Bi2 Na1 [Fd-3m, cubic] was studied in PBEsol, where its crystallographic density D_x equals 7.290 g/cm^3, its average nearest-neighbor distance equals 3.476 angstrom, its length of lattice vector a equals 9.297 angstrom and its ⟨d_NN⟩ (Na site, 16-fold coordination) equals 3.897 angstrom.
Within r2SCAN, ordered InTe₀.₅S₀.₅ [Ima2, orthorhombic] is found to have a V/N of 29.8 Å³/atom.
Ag1 Cu4 Ni1 Sn2 [Amm2, orthorhombic] (+1% biaxial strain in the (100) plane, other dimensions held) was studied in PBEsol, where its average nearest-neighbor distance equals 2.640 angstrom, its minimum distance from Ni to its nearest neighbors equals 2.660 angstrom and its longest Ni–X distance (X = first-shell neighbor) equals 2.909 angstrom.
Within PBE, Ag1 Ir2 Ta1 [Fm-3m, cubic] (remark: without LO-TO splitting) is found to have an ω_max(Γ) of 189 cm-1.
Measurements on unstrained LaNi5 (P6/mmm) find a volume of 14.46 Å³/atom (diffraction). CaCu5-type LaNi₅ [P6/mmm, hexagonal] (-1% biaxial strain in the (0001) plane) was studied in CHGNet 0.3.0 (machine-learned potential), where its V/N equals 14.1 Å³/atom.
Ni1 Pd2 Pt1 Si2 [P-4m2, tetragonal] (-1.5% biaxial strain in the (100) plane) was studied in r2SCAN, where its DOS near E_F (about ±0.2 eV) equals 0.437 states/eV per atom.
Within PBEsol, LiMg7 [P-6m2] is found to have a length of lattice vector a of 6.341 angstrom, a cell length c of 5.059 angstrom, a crystallographic density D_x of 1.669 g/cm^3, an average nearest-neighbor distance of 3.117 angstrom, a minimum distance from Li to its nearest neighbors of 3.109 angstrom and a longest Li–X distance (X = first-shell neighbor) of 3.171 angstrom.
Within r2SCAN, B2 MgLi [Pm-3m, cubic] is found to have a V/N of 20.0 Å³/atom.
Within r²SCAN+rVV10, Hf2 N5 Nb3 [P-6m2, hexagonal] (remark: doubtful: it includes the strain energy of another functional's geometry) is found to have a formation enthalpy of -1.43 eV per atom.
ordered Hf₀.₅Zr₀.₅O₂ [P-4m2, tetragonal] was studied in vdW-DF (remark: doubtful: it includes the strain energy of another functional's geometry), where its formation enthalpy equals -3.69 eV per atom.
As measured, unstrained BP (F-43m) has a volume of 11.77 Å³/atom (diffraction). wurtzite BP [P63mc] (+1.5% uniaxial strain along [11-20]) was studied in MACE-MPA-0 (machine-learned potential), where its V/N equals 11.9 Å³/atom.
Ag5 Ni1 Sn2 [Pmm2, orthorhombic] (-2% uniaxial strain along [100]) was studied in PET-OMat-S (machine-learned potential), where its V/N equals 18.2 Å³/atom.
Within WC, O2 Si1 [C222₁, orthorhombic] (+1% uniaxial strain along [001]) is found to have an elastic strain energy of 0.165 meV atom⁻¹ and a uniaxial tensile stress (negative in compression) of 0.567 GPa.
ordered MoS₁.₇₅Se₀.₂₅ [P3m1, trigonal] was studied in PBE+D3(BJ), where its electron effective mass equals 0.65 mₑ.
Measurements on unstrained B1 N1 (phase not stated) find a band gap of 6.0 eV (indirect). Within HSE06@PBE, B1 N1 [Fmm2, orthorhombic] (+0.75% biaxial strain in the (010) plane) is found to have a calculated energy gap of 4.62 eV.
In experiments on DyAl2 (Fd-3m), the ordered moment is 9.1 μB (C15, for Dy, neutron diffraction). C15 DyAl₂ was studied in PBE (remark: not the ground state), where its DOS near E_F (about ±0.2 eV) equals 2.127 states/eV per atom, its spin polarization ratio near the Fermi energy equals -68.46 % and its largest on-site spin moment equals 4.621 μB.
SnGeO4 [Pnc2] (+3% biaxial strain in the (001) plane) was studied in rigid-ion Morse (force field), where its V/N equals 11.0 Å³/atom.
LiNbO3-type ZnGeO₃ [R3c, rhombohedral] (+1% biaxial strain in the (10-10) plane) was studied in PBE, where its hole effective mass (harmonic mean over directions) equals 2.445 mₑ, its elastic strain energy equals 1.929 meV atom⁻¹ and its average in-plane normal stress (+ tensile, − compressive) equals 3.312 GPa.
Within HSE06+D3(BJ), O10 Sn3 Ti2 [Cmmm, orthorhombic] (+4.5% shear strain between [001] and [010]) is found to have a calculated energy gap of 3.31 eV.
Experimentally, unstrained ZrW2 (Fd-3m) has a volume of 18.36 Å³/atom (diffraction). cubic Laves phase ZrW₂ (+1.2% uniaxial strain along [111]) was studied in PW91, where its V/N equals 18.9 Å³/atom.
MnFePd3Ni3 [P-4m2] (-0.5% uniaxial strain along [110]) was studied in LDA, where its DOS near E_F (about ±0.2 eV) equals 0.788 states/eV per atom, its spin polarization ratio near the Fermi energy equals -43.51 % and its largest on-site spin moment equals 3.421 μB.
Cd2SSe [Pmn21] (+2.4% shear strain between [100] and [010]) was studied in PBE0, where its calculated E_g (direct) equals 2.409 eV.
Ba1 O6 Sr1 Zr2 [P4/mmm, tetragonal] (-0.75% biaxial strain in the (001) plane) was studied in HSE06@PBE, where its calculated E_g (direct) equals 5.423 eV.
Zn2SnGeO6 [R3] (-0.75% biaxial strain in the (10-10) plane) was studied in PBEsol, where its cell length c equals 13.47 angstrom, its crystallographic density D_x equals 6.729 g/cm^3, its average nearest-neighbor distance equals 1.938 angstrom, its minimum distance from Sn to its nearest neighbors equals 2.023 angstrom, its longest Sn–X distance (X = first-shell neighbor) equals 2.118 angstrom and its ε_⊥ (normal to the (10-10) plane) equals 0.630 %.